First-principles data

According to DFT (PBE), TiAs (space group P63/mmc) (started as P63/mmc) has a bulk elastic modulus of 119 GPa. At the PET-OMat-S (machine-learned potential) level, LiZrTa (space group P63/mmc, #194) shows a bulk elastic modulus of 92 GPa. According to PET-OMAD-S (machine-learned potential), Ta3Al5 (space group Pmmm, #47) has a bulk elastic modulus of 143 GPa. According to PBE+D3(BJ), ordered AlSe0.5S0.5 (space group P21/m, #11) has a bulk elastic modulus of 22 GPa. At the PET-OMAD-S (machine-learned potential) level, HfAgSn (space group P-62m) shows a bulk elastic modulus of 109 GPa. According to DFT (r2SCAN), zinc-blende AlP (space group F-43m) has a bulk elastic modulus of 91 GPa. In experiments on it, the bulk modulus is 95 GPa. According to DFT (PBEsol), Mg4PbSiO8 (space group F-43m, #216) has a bulk elastic modulus of 148 GPa. According to DFT (PBE), SnHfO4 (space group Cmmm) has a bulk elastic modulus of 191 GPa. According to DFT (LDA), β-NiGa has a bulk elastic modulus of 185 GPa. According to PET-OMat-S (machine-learned potential), ordered Mg0.375Zn0.25Cd0.375Te (space group Pm, #6) has a bulk elastic modulus of 36 GPa. According to PET-OMat-S (machine-learned potential), NbAl12 (space group Im-3) has a bulk elastic modulus of 80 GPa. At the revPBE+D3(BJ) level, ordered Sn0.5Si1.5GeC (space group P3m1, #156) shows a bulk elastic modulus of 93 GPa. At the SevenNet-l3i5 (machine-learned potential) level, ordered In0.4Ga0.6N (space group R3m, #160) shows a bulk elastic modulus of 149 GPa. According to PET-OMat-S (machine-learned potential), FeCo2PtB4 (space group Pm, #6) has a bulk elastic modulus of 283 GPa. According to MACE-MPA-0 (machine-learned potential), OsTeSe (space group Pmn21, #31) (at the lattice parameters of FeTeSe) has a bulk elastic modulus of 272 GPa. At the PET-OMat-S (machine-learned potential) level, CuZn (space group Pm-3m, #221) (at the lattice parameters of AuZn) shows a bulk elastic modulus of 30 GPa. When unstrained CuZn (Pm-3m) is measured, the bulk modulus is 116.2 GPa (from measured elastic constants). According to DFT (r2SCAN), Cs2PtH6 (space group Fm-3m, #225) has a bulk elastic modulus of 14 GPa. According to rev-vdW-DF2, ReSSe (space group P-3m1) has a bulk elastic modulus of 47 GPa. At the MACE-MPA-0 (machine-learned potential) level, ScGa2AlO6 (space group R3, #146) shows a bulk elastic modulus of 188 GPa. According to DFT (PBE), GeSi3O8 (space group P2/m) (on the lattice of ZrSi3O8) has a bulk elastic modulus of 149 GPa. At the PET-OMat-S (machine-learned potential) level, Ni6Ge2Si (space group P-6, #174) shows a bulk elastic modulus of 175 GPa. According to DFT (PBEsol), InSb (space group R-3m, #166) (at 2 GPa) has a bulk elastic modulus of 64 GPa. In experiments on InSb (zincblende, F-43m) at ambient pressure, the bulk modulus is 47 GPa. At the MACE-MPA-0 (machine-learned potential) level, ScInO3 (space group R32, #155) shows a bulk elastic modulus of 160 GPa. According to PBE+SOC, rock-salt TlBr (space group Fm-3m) (on the lattice of TlCl) has a bulk elastic modulus of 27 GPa. Experiment gives unstrained TlBr (Pm-3m) a bulk modulus of 22.46 GPa. At the DFT (PBE) level, ZnTiCO (space group R3m, #160) shows a bulk elastic modulus of 90 GPa. At the CHGNet 0.3.0 (machine-learned potential) level, B2 YZn (space group Pm-3m, #221) shows a bulk elastic modulus of 54 GPa. Experiment gives it a bulk modulus of 64.2 GPa (single crystal, from single-crystal elastic constants). According to DFT (LDA), B2NP (space group P-6m2) has a bulk elastic modulus of 95 GPa. At the MACE-MPA-0 (machine-learned potential) level, Y3In2N5 (space group R-3m, #166) shows a bulk elastic modulus of 146 GPa. According to DFT (PBEsol), ordered GeS0.5Se0.5 (space group P4/mmm, #123) has a bulk elastic modulus of 69 GPa. According to PET-OMAD-S (machine-learned potential), CaZrPd2Pb (space group Cmmm, #65) has a bulk elastic modulus of 85 GPa. At the PET-OMAD-S (machine-learned potential) level, ordered Cd0.5Zn0.5S (space group P3m1, #156) shows a bulk elastic modulus of 66 GPa. At the DFT (PBEsol) level, MgCdO2 (space group P4/mmm) shows a bulk elastic modulus of 151 GPa.